Task: estimate the HSE06 result for matlockite-type SrFBr in P4/nmm.
Answer: calculated band-gap energy 6.29 eV

Q: What does LDA give for MgZn2O3 in P3m1 (P3m1 order with 17% unlike pairs)?
A: The calculated band-gap energy is 1.19 eV.
When MgZn2O3 (alloy, P63mc) is measured, the band gap is 3.99 eV (film, optical transmission).

Q: What does PBEsol give for tantalum pentoxide (Ta2O5) in Cmmm, #65 (initial space group Cmmm)?
A: The calculated band-gap energy is 1.92 eV.
Experiment gives Ta2O5 (phase not stated) a band gap of 4.1 eV (approximate value).

Q: What does HSE06@PBE give for wurtzite ZnS in P63mc (+1% uniaxial strain along [0001])?
A: The calculated band-gap energy is 3.15 eV.
In the lab, unstrained ZnS (2H, P63mc) shows a band gap of 3.91 eV (2 K, gap at Gamma).

Q: What does PBEsol give for Al2C3Si2Ta3 in R3m, #160 ((10-10) in-plane biaxial strain of +0.75%)?
A: The calculated band-gap energy is 0.00 eV.

Task: estimate the r2SCAN result for GeSi2O6 in C2 (+1.5% uniaxial strain along [001], other dimensions held).
Answer: calculated band-gap energy 5.22 eV

Task: estimate the PBE result for GeO4W in Cmmm, #65.
Answer: calculated band-gap energy 0.00 eV

Task: estimate the PBEsol result for BaBe3O4 in P-62c, #190.
Answer: calculated band-gap energy 4.21 eV